Calculated properties

According to DFT-PBEsol, Ni3Ir [Pmm2] has a density of electronic states g(E) within roughly 0.2 eV on either side of the Fermi level of 1.715 states/eV per atom, an average Fermi velocity of 1.831 10⁵ m/s, a spin polarization near EF of -40.15 % and a maximum site-projected spin moment of 0.728 μB.
Experimentally, GaN (P63mc) has a highest zone-centre phonon of 692 cm⁻¹ (300 K, inelastic x-ray scattering). At the PET-OMAD-S (machine-learned potential) level, wurtzite gallium nitride [P63mc] (remark: without LO-TO splitting) shows a highest Γ-point phonon frequency of 674 cm^-1.
At the DFT-PBEsol level, Al3LaC3 [P63/mmc] (pressurized to 3 GPa) shows a unit-cell edge length a of 3.449 angstrom, a c-axis lattice parameter of 17.72 angstrom, a calculated density of 4.654 g/cm^3, a mean nearest-neighbor separation of 2.118 angstrom, a shortest C–neighbor distance in the first coordination shell of 1.988 angstrom and a maximum first-shell C–neighbour separation r_max of 2.099 angstrom.
At the PBEsol+D3 level, InAgRb2F6 [Fm-3m] (remark: doubtful) shows a directionally averaged hole effective mass (harmonic mean) of 1.839 m₀.
According to AM05, RhAl3 [R-3m] has a density of electronic states g(E) within roughly 0.2 eV on either side of the Fermi level of 0.450 states/eV per atom and an average Fermi velocity of 5.986 10⁵ m/s.
At the PBE+U level, FeTlSi2O6 [C222] shows a unit-cell edge length a of 5.624 angstrom, a cell length b of 9.881 angstrom and a c-axis lattice parameter of 5.740 angstrom.
According to r2SCAN+rVV10, MoZrS4 [P-6m2] has a cell volume per atom of 20.2 Å3/atom.
According to DFT-PBEsol, Cr3Fe3Sn2 [Amm2] has a density of electronic states g(E) within roughly 0.2 eV on either side of the Fermi level of 0.847 states/eV per atom, a spin polarization near EF of 11.09 % and a maximum site-projected spin moment of 2.072 μB.
At the DFT-PBEsol level, Co2Pd [P-3m1] (-1.5% uniaxial strain along [0001]) shows a calculated energy gap of 0.00 eV.
According to PET-OMAD-S (machine-learned potential), GaIn2BN4 [P3m1] has a cell volume per atom of 12.1 Å3/atom.
Experimentally, unstrained Te (A8, P3121) has a = 4.456, c = 5.927 Å (298 K). Experimentally, unstrained Te (hexagonal-rhombohedral, P3121) has a density of 6.24 g/cm³ (293 K). At the PBE+D3(BJ) level, t-tellurium (under uniaxial strain of -0.5% in the [1-100] direction) shows a unit-cell edge length a of 4.300 angstrom, a c-axis lattice parameter of 5.980 angstrom, a calculated density of 6.615 g/cm^3 and a mean transverse normal strain of 0.142 %.
According to DFT (LDA), Na2PO8F [P3] (remark: doubtful) has a density of electronic states g(E) within roughly 0.4 eV on either side of the Fermi level of 0.807 states/eV per atom.